Computed values

Formula, Symmetry, System, Theory, Remark, Result, experiment
Mg2Si, Fm-3m, "Se substituting for Si, 1 in 16", HSE06, -, calculated max. energy gap near EF 0.328 eV; calculated ε(lowest unoccupied) − ε(highest occupied) 0.000 eV, "undoped Mg2Si (antifluorite, Fm-3m): band gap 0.77 eV (0 K, indirect)"
orthorhombic BaLaAuTe₃, "Cmcm, no. 63", "neutral V_Au defect, 36-atom cell", HSE06, -, calculated max. energy gap near EF 1.421 eV; calculated ε(lowest unoccupied) − ε(highest occupied) 0.000 eV, -
orthorhombic Ag₃PSe₄, "Pmn2₁, no. 31", "Bi_Se defect (site 1 of 3), 1 in 16", N12, -, calculated max. energy gap near EF 0.276 eV; calculated ε(lowest unoccupied) − ε(highest occupied) 0.000 eV, -
Cd6STe5, C222, -, vdW-DF2, -, calculated max. energy gap near EF 0.512 eV; calculated ε(lowest unoccupied) − ε(highest occupied) 0.512 eV, -
monoclinic SnCl₂, "C2/m, no. 12", -, PBE0-1/3, -, calculated max. energy gap near EF 4.184 eV; calculated ε(lowest unoccupied) − ε(highest occupied) 4.184 eV, SnCl2 (Pnma): band gap 3.9 eV
orthorhombic BaNb₂O₆, "Pbam, no. 55", -, HSE06, -, calculated max. energy gap near EF 4.140 eV; calculated ε(lowest unoccupied) − ε(highest occupied) 4.140 eV, "BaNb2O6 (C2221): band gap 3.84 eV (powder, diffuse reflectance)"
monoclinic In₄GaAl₃N₈, "Pm, no. 6", "Cd_In defect (site 2 of 4), 1 in 8", HSE06, -, calculated max. energy gap near EF 1.888 eV; calculated ε(lowest unoccupied) − ε(highest occupied) 0.000 eV, -
trigonal Ga₃AlNP₃, "P3m1, no. 156", "In_Ga defect (next to 1 N), 1 in 12", HSE06, -, calculated max. energy gap near EF 0.259 eV; calculated ε(lowest unoccupied) − ε(highest occupied) 0.259 eV, -
tetragonal AgCuAsO₄, "I-4, no. 82", -, AM05, "doubtful: the moment doesn't fit the electron count, so bands are partly filled on this k-mesh", calculated max. energy gap near EF 0.297 eV; calculated ε(lowest unoccupied) − ε(highest occupied) 0.000 eV, -
monoclinic Hg₇BiO₈, "Cm, no. 8", close pair, optPBE-vdW, -, calculated max. energy gap near EF 0.367 eV; calculated ε(lowest unoccupied) − ε(highest occupied) 0.367 eV, -
SrTa2O6, P4/mmm, "neutral Sr vacancy, 36-atom cell", r²SCAN, -, calculated max. energy gap near EF 2.932 eV; calculated ε(lowest unoccupied) − ε(highest occupied) 0.000 eV, "undoped SrTa2O6 (Pnma): band gap 4.4 eV (powder, diffuse-reflection absorption spectroscopy)"
In2Al2P3As, Cmm2, "neutral As vacancy, 32-atom cell", HSE06, -, calculated max. energy gap near EF 1.227 eV; calculated ε(lowest unoccupied) − ε(highest occupied) 0.000 eV; total spin moment per cell 1 μB; largest atomic spin magnetic moment 0.076 μB, -
trigonal Mg₂SiO₄, "P-3m1, no. 164", -, r2SCAN+D3(BJ)-ATM, -, calculated max. energy gap near EF 5.694 eV; calculated ε(lowest unoccupied) − ε(highest occupied) 5.694 eV, "Mg2SiO4 (forsterite, Pnma): band gap 8.8 eV (298 K, approximate value)"
tetragonal MgZn₅O₆, "P-4m2, no. 115", "neutral Hᵢ defect, 48-atom cell", HSE06, -, calculated max. energy gap near EF 2.403 eV; calculated ε(lowest unoccupied) − ε(highest occupied) 0.000 eV, -
fluorite CaF₂, -, -, PBEsol+D3(BJ), -, calculated max. energy gap near EF 7.361 eV; calculated ε(lowest unoccupied) − ε(highest occupied) 7.361 eV, band gap 12.5 eV
cubic CoAsTe, "P2₁3, no. 198", -, HSE06, -, calculated max. energy gap near EF 1.042 eV; calculated ε(lowest unoccupied) − ε(highest occupied) 1.042 eV, -
cubic Rb₂MnI₆, "Fm-3m, no. 225", "neutral Rbᵢ defect, 36-atom cell", HISS, -, calculated max. energy gap near EF 2.874 eV; total spin moment per cell 13 μB; largest atomic spin magnetic moment 4.321 μB, -
CsNaPbF6, P312, "In substituting for Pb, 16.7% In", HSE06, -, calculated max. energy gap near EF 5.158 eV; calculated ε(lowest unoccupied) − ε(highest occupied) 0.000 eV; total spin moment per cell 1 μB; largest atomic spin magnetic moment 0.163 μB, -
trigonal Fr₃HCl₂, "P-3m1, no. 164", "Cs_Fr defect (next to 3 Cl and 3 H), 1 in 12", HSE06, -, calculated max. energy gap near EF 3.680 eV; calculated ε(lowest unoccupied) − ε(highest occupied) 3.680 eV, -
monoclinic InNbO₄, "P2/c, no. 13", "Al_In defect, 25% Al", DD-RSH-CAM, -, calculated max. energy gap near EF 6.035 eV; calculated ε(lowest unoccupied) − ε(highest occupied) 6.035 eV, -
stannite Ag₂ZnSnS₄, -, "Ta_Ag defect, 1 in 10", DD-r2SCANH, -, calculated max. energy gap near EF 1.340 eV; calculated ε(lowest unoccupied) − ε(highest occupied) 1.340 eV, -
cubic Hf₃SiO₈, "P-43m, no. 215", -, HSE06, -, calculated max. energy gap near EF 6.037 eV; calculated ε(lowest unoccupied) − ε(highest occupied) 6.037 eV, -
monoclinic YScTa₂O₈, "P2, no. 3", "neutral Hᵢ defect, 24-atom cell", r²SCAN, -, calculated max. energy gap near EF 3.654 eV; calculated ε(lowest unoccupied) − ε(highest occupied) 0.646 eV, -
Mo₂S₂SeTe, -, "As_S defect (site 2 of 2) in a sheet, 12.5% As", HISS, -, calculated max. energy gap near EF 1.109 eV; calculated ε(lowest unoccupied) − ε(highest occupied) 0.651 eV; total spin moment per cell 1 μB; largest atomic spin magnetic moment 0.228 μB, -
cubic AgBC₄N₄, "P-43m, no. 215", "Al_N defect, 1 in 16", PBEsol, doubtful, calculated max. energy gap near EF 1.784 eV, -
Cu2CdGeS2Te2, Fmm2, -, r2SCAN0, -, calculated max. energy gap near EF 1.619 eV; calculated ε(lowest unoccupied) − ε(highest occupied) 1.619 eV, -
monoclinic EuMoO₄Cl, "C2/m, no. 12", "neutral V_O defect (site 3 of 3), 28-atom cell", HSE06, doubtful, calculated max. energy gap near EF 2.092 eV, -
orthorhombic CdSnPAs, "I2₁2₁2₁, no. 24", "Ge_As defect, 1 in 10", HSE06, -, calculated max. energy gap near EF 0.571 eV; calculated ε(lowest unoccupied) − ε(highest occupied) 0.000 eV, -
orthorhombic SrCaMgPAs, "Cmc2₁, no. 36", "neutral V_As defect, 60-atom cell", HSE06, -, calculated max. energy gap near EF 1.244 eV; calculated ε(lowest unoccupied) − ε(highest occupied) 0.000 eV, -
PoSbBr, P3m1, "Ta substituting for Po, 1 in 9", HSE12, doubtful, calculated max. energy gap near EF 1.509 eV; calculated ε(lowest unoccupied) − ε(highest occupied) 1.509 eV, -
orthorhombic BaPbTi₂O₆, "Amm2, no. 38", "neutral Pb_Ti defect, 30-atom cell", BEEF-vdW, -, calculated max. energy gap near EF 2.112 eV; calculated ε(lowest unoccupied) − ε(highest occupied) 2.112 eV, -
tetragonal Pd₂OCl₂, "I4₁/amd, no. 141", -, HSE06, -, calculated max. energy gap near EF 2.493 eV; calculated ε(lowest unoccupied) − ε(highest occupied) 2.493 eV, -